Compound & Space group & Case & Theory & Remark & Average volume per atom [A^3/atom] & expt. \\
\hline
TaPtCu$_4$ & F-43m & - & PET-OMat-S (machine-learned potential) & - & 13.1 & - \\
YAgSn$_2$S$_4$ & P2/m & +2% uniaxial strain along [001] & r2SCAN & - & 23.2 & - \\
RhPtCu$_4$ & P4/mmm & - & optB86b-vdW & - & 12.7 & - \\
Al$_3$NP$_2$ & P6$_3$mc & at 7.5 GPa & BLYP & - & 16.8 & - \\
KCd2InSe4 & I-42m & - & PBEsol & - & 30.7 & - \\
V$_3$Mo$_2$ & R-3m & -0.75% uniaxial strain along [0001] & PBEsol & - & 13.8 & - \\
Ga$_2$IClBr$_4$ & P1 & - & rev-vdW-DF2 & - & 29.3 & - \\
ThCr2Si2-type BaRu$_2$As$_2$ & - & - & LDA & - & 20.3 & - \\
VMoNbS$_6$ & Cm & - & HSE06+D3(BJ) & - & 16.7 & - \\
C40 CrSi$_2$ & - & -3% biaxial strain in the (0001) plane & LDA & - & 10.8 & unstrained CrSi2 (P6422): volume 12.02 Å³/atom (diffraction) \\
MnIr$_3$ & P4/mmm & +0.75% biaxial strain in the (110) plane & r2SCAN & not the ground state & 14.1 & - \\
InBiO$_2$ & P6$_3$/mmc & -3.6% biaxial strain in the (11-20) plane & r²SCAN+SOC & - & 16.2 & - \\
Rb$_3$KI$_4$ & Cmmm & -3% biaxial strain in the (001) plane & r²SCAN+D3(BJ)-ATM & - & 46.2 & - \\
CdHgS$_2$ & R3m & at 3 GPa & PBEsol & - & 23.9 & - \\
Pb$_4$CdSTe$_4$ & R-3m & - & PBEsol & - & 30.4 & - \\
Cu$_2$HgSiSe$_2$Te$_2$ & Fmm2 & - & r2SCAN & - & 25.3 & - \\
SiS$_2$ & P2$_1$/c & - & HSE06+D3(BJ) & - & 21.8 & SiS2 (I-42d): volume 21.34 Å³/atom (diffraction) \\
SbS2 & C2/m & +1% biaxial strain in the (001) plane & r²SCAN+D3(BJ) & - & 23.6 & - \\
RbBa$_2$TaO$_5$ & Immm & +1.6% biaxial strain in the (010) plane & SevenNet-l3i5+D3(BJ) (machine-learned potential) & - & 18.4 & - \\
ZrPtGa & P63/mmc & - & PBEsol & - & 16.8 & - \\
W8NbMo & P-1 & -1.5% biaxial strain in the (001) plane & r2SCAN & - & 15.8 & - \\
Zr$_2$N$_2$Se & P6$_3$/mmc & +1% biaxial strain in the (0001) plane & r2SCAN & - & 15.5 & - \\
InGa5P6 & P3m1 & - & MACE-MPA-0+D3(BJ) (machine-learned potential) & - & 21.2 & - \\
KAuH$_3$ & I4/mmm & - & r2SCAN & - & 14.4 & - \\